First-principles data

Compound, Symmetry, System, Theory, Remark, Theoretical VBM–CBM gap [eV], experiment
ZrRhCuIn, -, "slab cut parallel to the (110) plane, about 9 Å thick", HSE12+SOC, -, 0.00, -
Ni3Si4, R-3m, "(11-20) surface, 9.0 Å film", hybrid DFT (HSE06), -, 0.00, -
Co₂AgAl (11-20) surface, P3m1, 5.4 Å film, DFT (r2SCAN), -, 0.00, -
TaPt2, I4/mmm, -, HSEsol, -, 0.00, -
Cd₅Se₃Te₂, R3m, -, DFT (PBEsol), doubtful: the gap is so narrow that the bands may be crossed or inverted, 0.09, "CdSe0.6Te0.4 (hexagonal, P63mc): band gap = 1.55 eV (film, optical absorption)"
RhCu₄Al₅, P4/m, -, hybrid DFT (HSE06), -, 0.00, -
Ag3Cu2, P4/nmm, "(101) surface, 11.2 Å film", AM05, -, 0.00, -
Cu2GaBSe2S2, Ama2, -, HSEsol, -, 0.49, -
Ni₄CuAl₅ (101) surface, P4/mmm, 8.5 Å film, hybrid DFT (HSE06), -, 0.00, -
TiMoSi, P-62m, "(10-10) surface, 5.9 Å film", hybrid DFT (HSE06), -, 0.00, -
K₄ZnP₂, R-3m, -, WC, -, 1.00, -
Ba2SrS3, -, "(100) film, about 11 Å thick ({110} on the underlying cubic axes)", hybrid DFT (HSE06), -, 2.68, -
Zr2TiAl3, P63/mmc, "(10-10) surface, 4.7 Å film", hybrid DFT (HSE06), -, 0.00, -
Ta₂NbSe₁₂I, P-42₁c, -, HISS, "doubtful: the cells may differ in a second way, such as a distortion that only some of them made, so their differences needn't come from the stated change", 1.07, -
La₃IrNi₂Sn₃, P-62m, -, BEEF-vdW, -, 0.00, -
Sc₈Al₃InSe₄, R-3m, -, DFT (r2SCAN), -, 0.00, -
IrNiCu₂ (110) surface, P4mm, 9.2 Å film, HSE12s, -, 0.00, -
Sc4Zr5, I4/mmm, "(110) surface, 6.7 Å film", hybrid DFT (HSE06), -, 0.00, -
YGaSe₂, R3m, -, DFT (r2SCAN), -, 0.00, -
ScTlGeCl₆, -, "slab cut parallel to the (11-20) plane, about 10 Å thick (on the ordered crystal's own axes), with Br for the outermost Cl", N12-SX, -, 4.10, -
LaAu₂ZnAl (100) surface, I-4m2, 4.2 Å film, hybrid DFT (HSE06), -, 0.00, -
MgLaAg2, P63/mmc, "(11-20) surface, 9.6 Å film", DFT (r2SCAN), -, 0.00, -
NiWO4, P2/c, "(110) surface, 7.1 Å film", hybrid DFT (HSE06), not the ground state, 3.39, "NiWO4 (P2/c): optical gap = 3.0 eV (from a Tauc plot that assumes an indirect gap, at room temperature, by optical absorption, on a platelet of compacted powder)"
hexagonal Pd₂Ge, P-62m, -, HISS+SOC, -, 0.00, -